First-principles data

Experiment gives SnO2 (P42/mnm) a band gap of 3.6 eV (tetragonal). At the DFT-HSE06 level, rutile SnO2 shows a computed E_g^dir of 2.374 eV.
At the DFT-PBEsol level, TiHf2NbO8 in Cmmm shows a total magnetic moment per atom of 0.07 Bohr magnetons per atom.
According to DFT-r2SCAN, BaSr2MnO5 in I4/mcm has a largest local magnetic moment (spin contribution) of 2.650 μ_B.
In the lab, ZnTe (P63mc) shows a volume of 27.59 Å³/atom (diffraction). At the PBE+D3(BJ) level, wurtzite ZnTe in P6_3mc shows a mean atomic volume of 28.4 Å³/atom.
According to AM05, SnFCl in P4/nmm has an isotropic shear modulus μ (Hill approximation) of 20.40 GPa, a Young's modulus E in the Hill approximation of 54.37 GPa, a C11 of 88.65 GPa, a C12 of 48.18 GPa and a C13 of 40.82 GPa.
At the DFT-PBE level, FeB-type TiSi (under biaxial strain of -1.5% in the (001) plane) shows a mean atomic volume of 14.6 Å³/atom.
According to DFT (LDA), Ag2Al2SeS3 in C2 (under biaxial strain of +3% in the (001) plane) (remark: doubtful: it includes the strain energy of another functional's geometry) has a strain energy of 12.25 meV/atom.
At the PET-OMat-S (machine-learned potential) level, YNbC2 in R-3m shows a bulk elastic modulus of 195 GPa.
At the PBEsol+D3 level, Sn2Ge5Si in P3m1 shows an enthalpy of formation of 0.07 eV per atom.
According to DFT-r2SCAN, GaIn3PSb2As in Pm has a mean atomic volume of 29.4 Å³/atom.
At the vdW-DF-cx level, chalcopyrite MgSiN2 (under uniaxial strain of +1.6% in the [001] direction, other dimensions fixed) (remark: doubtful: it includes the strain energy of another functional's geometry) shows a strain energy of 1.692 meV/atom.
At the DFT-r2SCAN level, MnCoSb2As2 in Pm (at 8 GPa) shows an electronic DOS in a window of about ±0.2 eV centered on the Fermi energy of 0.372 states/eV per atom, a spin polarization around the Fermi energy of -40.86 % and a largest local magnetic moment (spin contribution) of 2.308 μ_B.